Calculated properties

* Co2Ir [P-3m1, #164], (0001) plane strained biaxially by +0.8%: DFT (PBEsol) volume 12 Å³ per atom
* Mn2SeTe [P3m1, #156]: DFT (PBEsol) (remark: not the ground state) volume 27 Å³ per atom
* AsIn2Sb [P-4m2, #115], (001) plane strained biaxially by +3%: PET-OMAD-S (machine-learned potential) volume 32 Å³ per atom
* B2 nickel monoaluminide, (111) plane strained biaxially by -1.5%: DFT-LDA volume 11 Å³ per atom; vs experiment: unstrained NiAl (Pm-3m): volume = 11.96 Å³/atom (diffraction)